Simulation summary

Cd13Na (Fm-3c, cubic)
functional: PET-OMat-S (machine-learned potential)
atomic volume: 25 Å³/atom

CoSe (P63/mmc, hexagonal), 3 GPa
functional: PET-OMat-S (machine-learned potential)
atomic volume: 14 Å³/atom
measured: CoSe (P63/mmc) at ambient pressure: volume 15.12 Å³/atom (diffraction)

wurtzite ZnO (P63mc), -1.5% biaxial strain in the (0001) plane
functional: WC
wavenumber of the lowest-lying optical phonon at the Brillouin zone centre (negative if imaginary): 95.38 1/cm

GeBiSbTe4 (R3m, rhombohedral), -1% (0001) biaxial strain
functional: GGA-PBE
computed VBM–CBM gap: 0.3 eV
measured: unstrained GeBiSbTe4 (trigonal, R-3m): band gap 0.2 eV

PtCo3Ge2Si2 (Pm), -1% uniaxial strain along [001]
functional: TPSS
mean density of states in a window of roughly ±0.2 eV centred on EF: 0.414 states/eV per atom

AuGaC2O6 (R-3)
functional: GGA-PBE
me*: 0.68 m_e

fluorite-type AuAl2
functional: PBEsol+SOC
mean density of states in a window of roughly ±0.2 eV centred on EF: 0.290 states/eV per atom
mean magnitude of the group velocity on the Fermi surface: 10.44 10⁵ m/s

Li2SeO4 (Cmcm, orthorhombic), at the lattice parameters of Li2SO4
functional: HSE06@PBE
computed minimum direct band gap: 5.997 eV

L10 HgPd
functional: PBEsol+SOC
mean density of states in a window of roughly ±0.2 eV centred on EF: 0.261 states/eV per atom
mean magnitude of the group velocity on the Fermi surface: 9.983 10⁵ m/s

NiFePd2O4 (C2/m, monoclinic)
functional: GGA-PBE
atomic volume: 11 Å³/atom

Sn2GeC (P-4m2, tetragonal), -2% (001) biaxial strain
functional: GGA-PBE
atomic volume: 22 Å³/atom

FeAs (P63/mmc, hexagonal), initialized in the P63/mmc phase
functional: GGA-PBE
mean density of states in a window of roughly ±0.2 eV centred on EF: 0.853 states/eV per atom
mean magnitude of the group velocity on the Fermi surface: 3.473 10⁵ m/s
spin polarization P close to the Fermi level: -31.84 %
largest local spin magnetic moment μ_spin: 0.944 μ_B
measured: FeAs (MnP type, Pnma): ordered moment 0.51 μB (for Fe, double-helix order)

PbBaCl6 (R-3m, rhombohedral)
functional: HSE06
computed minimum direct band gap: 1.505 eV

BiSnNi2 (P-6m2, hexagonal), 4 GPa
functional: GGA-PBEsol
atomic volume: 17 Å³/atom

ordered Ge0.25Si0.75 (P2/m, monoclinic), -0.5% uniaxial deformation along [100]
functional: GGA-PBE
atomic volume: 21 Å³/atom

ordered CdSe0.25Te0.75 (P-4m2, tetragonal), at the lattice parameters of Hg4SeTe3
functional: GGA-PBEsol
B0: 41 GPa

TiCu2Li2S4 (I-42m, tetragonal)
functional: GGA-PBEsol
remark: doubtful: it includes the strain energy of another functional's geometry
heat of formation: -0.9 eV/atom

Ti3In (P63/mmc), on the lattice of Ti3Al
functional: GGA-PBEsol
mean nearest-neighbor separation: 2.821 Å
⟨d⟩ from the In site to its 12 NNs: 2.841 Å

Tl2Pb2CrO6 (I4/mmm)
functional: PBE+rVV10L+U
mean density of states in a window of roughly ±0.4 eV centred on EF: 0.416 states/eV per atom
spin polarization P close to the Fermi level: 33.92 %
largest local spin magnetic moment μ_spin: 2.072 μ_B

MoTa4S10, 2D slab, strained +0.8% along both in-plane axes
functional: GGA-PBE
mean nearest-neighbor separation: 2.465 Å
distance between the outermost atomic planes: 3.142 Å
minimum first-shell distance around S: 2.433 Å
longest S–X distance (X = first-shell neighbor): 2.506 Å

Pb2Fe3 (R-3m, rhombohedral)
functional: MS2
mean density of states in a window of roughly ±0.2 eV centred on EF: 0.421 states/eV per atom
spin polarization P close to the Fermi level: 19.35 %
largest local spin magnetic moment μ_spin: 2.408 μ_B

ordered Sc0.75In0.25N (C2/m, monoclinic), -2% (001) biaxial strain
functional: GGA-PBE
atomic volume: 12 Å³/atom

Nb3WS8 (P-6m2, hexagonal), +2% (0001) biaxial strain
functional: PBE+D3(BJ)
remark: doubtful
mean density of states in a window of roughly ±0.4 eV centred on EF: 0.525 states/eV per atom

SnPbMg2Li4 (R-3m, rhombohedral), -3% uniaxial deformation along [0001]
functional: r²SCAN
computed VBM–CBM gap: 0.0 eV

Sr3Te2O9 (R-3c)
functional: LDA
me*: 0.38 m_e

MoTaC2 (P4/mmm, tetragonal), -2% uniaxial deformation along [110]
functional: AM05
mean density of states in a window of roughly ±0.2 eV centred on EF: 0.445 states/eV per atom
strain energy: 10.09 meV/atom
uniaxial stress (tension positive): -15.94 GPa

Hg3BN3 (P4/mmm)
functional: r²SCAN
heat of formation: 0.7 eV/atom

Nb8C5 (R-3m, rhombohedral)
functional: AM05
mean density of states in a window of roughly ±0.4 eV centred on EF: 0.482 states/eV per atom

ZrSi3C4 (P3m1, trigonal)
functional: LDA
me*: 0.65 m_e

MoS2, 2D slab, strained -0.8% along both in-plane axes
functional: GGA-PBEsol
remark: without LO-TO splitting
top zone-centre optical mode: 476 1/cm

SnMnCu2 (Cmcm, orthorhombic), -2.25% (100) biaxial strain
functional: SCAN
net magnetization: 1.0 Bohr magnetons per atom
measured: unstrained SnMnCu2 (Fm-3m): saturation moment per atom 1.02 μB (printed as average moment per Mn atom)

FeMn2O3 (P2/m, monoclinic), -2.25% (001) biaxial strain
functional: GGA-PBE
mean density of states in a window of roughly ±0.4 eV centred on EF: 0.682 states/eV per atom
spin polarization P close to the Fermi level: -19.38 %
largest local spin magnetic moment μ_spin: 4.321 μ_B
strain energy: 7.245 meV/atom
⟨σ∥⟩ (tension positive): -4.444 GPa